Calculated properties

FePd6In [No. 123]; PET-OMat-S (machine-learned potential); bulk modulus B 146 GPa
PbGe [No. 186], +0.75% biaxial strain parallel to (11-20); LDA (VWN); density of states N(E) averaged over approximately EF ± 0.2 eV 0.196 states/eV per atom; ⟨vF⟩ 4.864 10⁵ m/s
InGaSe2 [No. 187], same cell size and shape as InGaS2; PBE+D3(BJ); computed Eg 0.9 eV
In7P5As2 [No. 160]; MACE-MPA-0 (machine-learned potential); E_f -0.2 eV per atom
La2PbSnO6 [No. 148]; GGA-PBEsol; lowest zone-center optical phonon frequency (negative if imaginary) 78.47 cm^-1; mean clamped-ion dielectric constant 5.196; n∞ (orientational average) 2.280; optical birefringence (extraordinary minus ordinary) -0.198
monoclinic NiWO4, -1.5% strain applied along the [001] axis; PBEsol+U; largest single-site spin moment (m_max) 1.790 Bohr magnetons [measured: unstrained NiWO4 (P2/c): ordered moment = 2.25 μB (single crystal, for Ni, single-crystal neutron diffraction)]
Cu2Ga2S3Se [No. 5]; PET-OMAD-S+D3(BJ) (machine-learned potential); lowest zone-center optical phonon frequency (negative if imaginary) 64.02 cm^-1
Sr2TiMnO6 [No. 123], +1.5% [110]/[001] shear strain; GGA-PBE (remark: not the ground state; doubtful); density of states N(E) averaged over approximately EF ± 0.2 eV 0.074 states/eV per atom; spin polarization near EF 95.16 %